DFT results

According to PBE+U, tetragonal Na2V3O8 (P4bm) has a total magnetic moment per atom of 0.08 μ_B/atom.
According to PBEsol, HfVSe4 (R-3m) has a ρ of 7.313 g cm⁻³, a mean nearest-neighbor separation of 2.658 Å, a cell parameter a of 4.363 Å, a lattice parameter c of 22.53 Å and a d_avg (Se site to first-shell neighbours) of 2.867 Å.
At the LDA level, trigonal Se (biaxially strained by +1% in the (0001) plane) (remark: doubtful: it relaxed to a cell whose proportions differ from the given one's by over 8%) shows a calculated VBM–CBM gap of 0.32 eV. Experimentally, unstrained Se (P3121) has a band gap of 1.79 eV.
At the HSE06@PBE level, monoclinic ordered ZnS0.75Te0.25 (Cm) ((001) plane strained biaxially by -3%, remaining dimensions unchanged) shows a calculated VBM–CBM gap of 1.83 eV.
At the PBE0@PBE level, zinc-blende AlAs (+1.2% [001] uniaxial strain) shows a calculated VBM–CBM gap of 2.74 eV. In experiments on unstrained AlAs (cubic, F-43m), the band gap is 2.16 eV (indirect).
At the SCAN level, Fe4CoNi2 (R-3m) shows a N(E) within ~0.2 eV of EF of 0.816 states/eV per atom, a near-EF spin polarization of -65.97 % and a maximum local spin moment of 3.005 μB.
At the r2SCAN level, tetragonal ordered Hf0.5Ti0.5O2 (P-4m2) shows a ρ of 7.676 g cm⁻³, a mean nearest-neighbor separation of 1.975 Å, a cell parameter a of 3.479 Å, a lattice parameter c of 5.191 Å and a d_avg (O site to first-shell neighbours) of 2.340 Å. In the lab, Hf0.5Ti0.5O2 (Pbcn) shows a density of 7.21 g/cm³.
At the PBE level, trigonal ScInGaN3 (P3m1) shows a hole effective mass (harmonic mean over directions) of 0.675 mₑ.
According to HSE06@PBE, trigonal InGaAlP3 (P3m1) (biaxially strained by -2% in the (0001) plane) has a calculated VBM–CBM gap of 1.79 eV.
At the SevenNet-l3i5+D3(BJ) (machine-learned potential) level, ZnSiO3 (Cm) shows a lowest optical phonon frequency at Γ (imaginary shown as negative) of 44.69 cm-1.
According to PBEsol, rock-salt RbF (Fm-3m) has a ρ of 3.943 g cm⁻³, a mean nearest-neighbor separation of 2.802 Å, a cell parameter a of 5.604 Å and an avg. NN distance at the Rb site (6 neighbors) of 2.802 Å. Measurements on RbF (Fm-3m) find a density of 3.844 g/cm³ (NaCl structure, 298 K, X-ray density, X-ray diffraction) and a = 5.652 Å (fcc, 298 K).
According to PBEsol, orthorhombic AgLiO (Cmme) has a formation energy of -0.92 eV/atom.
According to HSE03, tetragonal CSi9 (I-4) (+1.5% [100]/[001] shear strain) has a calculated VBM–CBM gap of 1.12 eV.
According to PBEsol, trigonal ordered Sn0.25Si0.75 (P3m1) (+0.8% [11-20] uniaxial strain) (remark: doubtful: it includes the strain energy of another functional's geometry) has an energy difference ΔE with respect to the unstrained lattice of -0.199 meV atom⁻¹.
At the PBEsol level, trigonal ordered HgS0.5Te0.5 (P3m1) (+1% [0001] uniaxial strain) shows a V/N of 30.0 Å3/atom.
At the AM05 level, rhombohedral SrAg2ZrSn2 (R3m) (biaxially strained by -1.6% in the (0001) plane) shows a N(E) within ~0.2 eV of EF of 0.205 states/eV per atom, an energy difference ΔE with respect to the unstrained lattice of 5.220 meV atom⁻¹ and a mean in-plane stress (negative in compression) of -2.072 GPa.
At the PBE level, SnZn5S3Se3 (P3m1) shows a CBM effective mass of 0.84 mₑ.
According to revPBE, tetragonal ordered W0.5Mo0.5S3 (P4/mmm) has a N(E) within ~0.2 eV of EF of 0.678 states/eV per atom.
At the PBEsol level, rhombohedral LaRu2BiO6 (R32) shows a V/N of 12.0 Å3/atom.
At the rev-vdW-DF2 level, NaCl-type SnSe shows a V/N of 27.4 Å3/atom. Experimentally, it has a volume of 27.27 Å³/atom (diffraction).
At the PBE level, a 2D sheet of SnGeBi4Te8 shows a formation energy of -0.21 eV/atom.
According to r2SCAN, trigonal Mg3Sb2 (P-3m1) (keeping the Mg3Bi2 lattice) has an elastic stiffness coefficient c33 of 69.76 GPa, an elastic stiffness coefficient c44 of 8.12 GPa, a Poisson's ratio (Hill) of 0.374, a longitudinal wave velocity of the polycrystalline aggregate of 3.558 km/s, a transverse wave speed cT in a polycrystalline solid of 1.597 km/s and a Debye temperature derived from elastic moduli of 176.8 K. Experiment gives unstrained Mg3Sb2 (P-3m1) a longitudinal speed of sound of 3.79 km/s, a transverse speed of sound of 1.98 km/s and a Debye temperature of 241 K (single crystal, calorimetric, T^3 term of low-temperature heat capacity).
At the CHGNet 0.3.0 (machine-learned potential) level, orthorhombic TiPd (Pmma) (at 9 gigapascals) shows a V/N of 14.9 Å3/atom. As measured, TiPd (Pm-3m) at ambient pressure has a volume of 16.08 Å³/atom (diffraction).
At the LAK level, NiTa2 (Fm-3m) shows a N(E) within ~0.2 eV of EF of 1.148 states/eV per atom.